First-principles data

Within PBE+D3(BJ), WMo3SSe7 in P3m1 is found to have a ΔEf of -0.7 eV atom⁻¹.
InAlAsSb in Ima2 (Ima2 order) was studied in PBEsol, where its ΔEf equals -0.2 eV atom⁻¹.
Within SevenNet-0 (machine-learned potential), Fe2PtPd in Pmmm is found to have a ΔEf of -0.2 eV atom⁻¹.
Within r²SCAN, Mo₂RhPt in No. 156 (remark: doubtful: it includes the strain energy of another functional's geometry) is found to have a ΔEf of 0.0 eV atom⁻¹.
Within PET-OMat-S (machine-learned potential), Co₄OsN₄ in No. 215 is found to have a ΔEf of 0.3 eV atom⁻¹.
Within PET-OMat-S (machine-learned potential), CaCrCl₅ in No. 15 is found to have a ΔEf of -1.8 eV atom⁻¹.
Within revTPSS, PtSi in No. 221 is found to have a ΔEf of -0.3 eV atom⁻¹. When PtSi (Pnma) is measured, the formation enthalpy is -120 kJ/mol, or -0.62 eV/atom (298.15 K).
TiSiO₄ in No. 3 was studied in PBEsol, where its ΔEf equals -2.9 eV atom⁻¹.
Within PBEsol, TaNb₂AsO₁₀ in No. 81 is found to have a ΔEf of -2.4 eV atom⁻¹.
Sc₂GaPAs₂ in No. 187 was studied in PBEsol, where its ΔEf equals -0.5 eV atom⁻¹.
Sn₃GeO₄ in No. 8 was studied in LDA (remark: doubtful: it includes the strain energy of another functional's geometry), where its ΔEf equals -1.3 eV atom⁻¹.
Sn₂S₃Te in No. 156 was studied in PBE (remark: doubtful: it includes the strain energy of another functional's geometry), where its ΔEf equals 0.0 eV atom⁻¹.